When Cd1 Pd2 Ti1 [P4/mmm] is calculated with DFT-PBEsol (remark: without LO-TO splitting), the top zone-centre optical mode is 227 cm^-1.
We ran MACE-MPA-0+D3(BJ) (machine-learned potential) on Ba1 Cu4 O4 Pb1 [I-4m2] (remark: without LO-TO splitting) and found that its top zone-centre optical mode is 577 cm^-1.
We ran PET-OMat-S (machine-learned potential) on strontium stannate [Imma] (-3% isotropic strain within the (001) plane) (remark: without LO-TO splitting) and found that its top zone-centre optical mode is 740 cm^-1.
We ran DFT-PBEsol on PdNi3 [Fm-3m] (remark: without LO-TO splitting) and found that its top zone-centre optical mode is 244 cm^-1.
When Ti7 V1 [P-6m2] is calculated with MEAM (force field) (remark: without LO-TO splitting), the top zone-centre optical mode is 280 cm^-1.
When InSbSTe2 [R3m] is calculated with optB88-vdW (remark: without LO-TO splitting), the top zone-centre optical mode is 185 cm^-1.
We ran DFT-PBE on γ′-Fe4C [Pm-3m] (remark: without LO-TO splitting) and found that its top zone-centre optical mode is 662 cm^-1.
When Hf1 Zr1 [P-6m2] (at 3 GPa) is calculated with MACE-MPA-0 (machine-learned potential) (remark: without LO-TO splitting), the top zone-centre optical mode is 100 cm^-1.
We ran DFT-PBEsol on Al3 Cd1 Ga1 O8 Zn1 [R3m] (+0.75% isotropic strain within the (0001) plane) (remark: without LO-TO splitting) and found that its top zone-centre optical mode is 780 cm^-1.
Measurements on CdS (F-43m) find a highest zone-centre phonon of 246 cm⁻¹ (film, 4.1 nm, 100 K, in situ resonant Raman). We ran DFT-PBE on CdS [P63mc] (on the lattice of CdSe) (remark: without LO-TO splitting) and found that its top zone-centre optical mode is 233 cm^-1.
When Au2 Mn1 [I4/mmm] is calculated with optB88-vdW (remark: without LO-TO splitting), the top zone-centre optical mode is 184 cm^-1.
When MoSSe (Janus 2H-type monolayer, P3m1) is measured, the highest zone-centre phonon is 441 cm⁻¹ (monolayer, 298 K, Raman). When MoSSe [P3m1] is calculated with optB88-vdW (remark: without LO-TO splitting), the top zone-centre optical mode is 366 cm^-1.
We ran PBE+D3(BJ) on AlB3N3As [Pmm2] (remark: without LO-TO splitting) and found that its top zone-centre optical mode is 1327 cm^-1.
When Ga4TeSeS2 [P3m1] (+2% uniaxial strain along [1-100], other dimensions held) is calculated with PBE+D3(BJ) (remark: without LO-TO splitting), the top zone-centre optical mode is 325 cm^-1.
We ran GFN1-xTB (tight binding) on Nb2 S1 Se3 [P3m1] (remark: without LO-TO splitting) and found that its top zone-centre optical mode is 318 cm^-1.
We ran MACE-MPA-0 (machine-learned potential) on Al5 As2 P2 Sb1 [I-4m2] (remark: without LO-TO splitting) and found that its top zone-centre optical mode is 395 cm^-1.
We ran CHGNet 0.3.0 (machine-learned potential) on α′-Ag3In [Pm-3m] (at 10 GPa) (remark: without LO-TO splitting) and found that its top zone-centre optical mode is 174 cm^-1.
Experimentally, unstrained SnS2 (P-3m1) has a highest zone-centre phonon of 339 cm⁻¹ (single crystal, room-temperature far-infrared reflectivity). We ran PBE+D3(BJ) on 2H-tin disulfide (-1.6% isotropic strain within the (0001) plane) (remark: without LO-TO splitting) and found that its top zone-centre optical mode is 346 cm^-1.
When K1 Li1 N2 Sn1 [P-4m2] (+1% isotropic strain within the (100) plane) is calculated with PBEsol+D3(BJ) (remark: without LO-TO splitting), the top zone-centre optical mode is 574 cm^-1.
When Ga2TeSe [P-6m2] (at 4 GPa) is calculated with PET-OMat-S+D3(BJ) (machine-learned potential) (remark: without LO-TO splitting), the top zone-centre optical mode is 310 cm^-1.
When H6 K2 Mg1 Zn1 [Fm-3m] is calculated with PET-OMat-S (machine-learned potential) (remark: without LO-TO splitting), the top zone-centre optical mode is 1294 cm^-1.
Experimentally, GaN (F-43m) has a highest zone-centre phonon of 552 cm⁻¹. When zinc blende gallium nitride is calculated with DFT-PBEsol (remark: without LO-TO splitting), the top zone-centre optical mode is 537 cm^-1.
We ran PBE+D3(BJ) on a sheet of CdI2 (remark: without LO-TO splitting) and found that its top zone-centre optical mode is 149 cm^-1.
When TiVSi2 [Pmmm] is calculated with DFT-r2SCAN (remark: without LO-TO splitting), the top zone-centre optical mode is 443 cm^-1.